Simulation summary

1. Ag2PdBr6 (space group P-31m, trigonal): PBE0 calculated Eg^dir 1.574 eV
2. Si2GeSn (space group Fmm2, orthorhombic), at a pressure of 3 GPa: ωB97X calculated Eg^dir 4.923 eV
3. Al2ScN3 (space group P-6m2, hexagonal), uniaxial [1-100] strain of -1.5%: DSH calculated Eg^dir 4.074 eV
4. Rb2CaMgAs2 (space group P-4m2), on the lattice of Rb2CaMgSb2: DD-r2SCANH calculated Eg^dir 1.786 eV
5. Be2Cd2SSe3 (space group Amm2, orthorhombic): LDA calculated Eg^dir 1.293 eV
6. BaS3 (space group P-421m, tetragonal): PBE0 calculated Eg^dir 3.175 eV; vs observed: BaS3 (P-421m): optical gap 2.6 eV (give or take 0.1, at room temperature, from a Tauc plot of transmittance, on a polycrystalline film)
7. Y2CN2O2 (space group P-3m1, trigonal): B3LYP calculated Eg^dir 5.559 eV
8. rutile SnO2, uniaxial [001] strain of +3.6%: HSE06 calculated Eg^dir 2.529 eV; vs observed: unstrained SnO2 (rutile, P42/mnm): band gap 3.8 eV (powder, UV-vis-NIR diffuse reflectance)
9. PtPdCa2H8 (space group C2/m, monoclinic): SCAN+rVV10 calculated Eg^dir 1.924 eV
10. Ba2SrMgS4 (space group Cmmm): RS-DDH calculated Eg^dir 3.616 eV
11. Na2GeN2 (space group I4/mmm, tetragonal), biaxial ε∥ = -0.75%, (100) plane: HSEsol calculated Eg^dir 1.612 eV, E_strained − E_unstrained 0.774 meV atom⁻¹, mean in-plane stress σ∥ (positive = tensile) -1.029 GPa
12. Ga5AlP4As2 (space group P3m1), +1% uniaxial strain along [11-20]: M06-SX calculated Eg^dir 1.716 eV
13. Ba5P4 (space group Cmce): PBEsol calculated Eg^dir 0.993 eV
14. Cd2MgSeTe2 (space group C2): PBEsol calculated Eg^dir 0.565 eV
15. InAl2As2Bi (space group P3m1): HSE06 calculated Eg^dir 0.230 eV
16. Al3In2As3P2 (space group Imm2, orthorhombic): DD-PBE0 calculated Eg^dir 1.748 eV
17. AlB2P3 (space group P3m1, trigonal), uniaxial [0001] strain of +0.75%: HSE06 calculated Eg^dir 2.227 eV, E_strained − E_unstrained 0.800 meV atom⁻¹, tension-positive uniaxial stress 2.420 GPa
18. La2Cs2SSe3 (space group P3m1, trigonal), biaxially strained by +1.5% in the (0001) plane, cell otherwise fixed: HSE12 calculated Eg^dir 3.734 eV
19. HgPdF6 (space group R-3, rhombohedral): GW (G0W0 from r2SCAN) calculated Eg^dir 4.006 eV
20. Ga3P2As (space group P3m1): r2SCAN0 calculated Eg^dir 3.130 eV
21. SnTiGe2O8 (space group Imm2, orthorhombic): HSE06 calculated Eg^dir 3.489 eV
22. Cd4ZnS2Te3 (space group R3m): r2SCAN-L calculated Eg^dir 0.444 eV
23. SiC (space group C2/m, monoclinic), uniaxial [100] strain of -1.2%: LDA calculated Eg^dir 1.021 eV; vs observed: unstrained SiC (cubic, F-43m): smallest direct gap 6.0 eV (300 K)
24. HfTeF2 (space group R3m, rhombohedral): PBEsol+D3(BJ)+SOC calculated Eg^dir 0.932 eV
25. CdHg5Te6 (space group P3m1), +1.6% uniaxial strain along [0001], other dimensions held: HSE12 calculated Eg^dir 0.263 eV
26. periclase (MgO), biaxial ε∥ = +3.6%, (110) plane: HSE06 calculated Eg^dir 5.788 eV; vs observed: unstrained MgO (rocksalt, Fm-3m): band gap 7.5 eV (direct)
27. Ga2SeS (space group R3m, rhombohedral), uniaxial [1-100] strain of -1%: DD-RSH-CAM+SOC calculated Eg^dir 2.507 eV
28. Ga2LiNaS4 (space group I-4, tetragonal): rev-vdW-DF2 calculated Eg^dir 2.759 eV
29. Ga3NP2 (space group I-4m2, tetragonal): PBEsol calculated Eg^dir 0.216 eV
30. Hg4MgSTe4 (space group I-4m2, tetragonal), biaxial ε∥ = +0.75%, (001) plane: HSE06 calculated Eg^dir 0.515 eV, E_strained − E_unstrained 0.494 meV atom⁻¹, mean in-plane stress σ∥ (positive = tensile) 0.319 GPa
31. GeSiC2 (space group P-4m2, tetragonal), biaxial ε∥ = +1%, (001) plane: TASK calculated Eg^dir 2.444 eV
32. Au2S (space group Pn-3m, cubic): HSE06 calculated Eg^dir 3.009 eV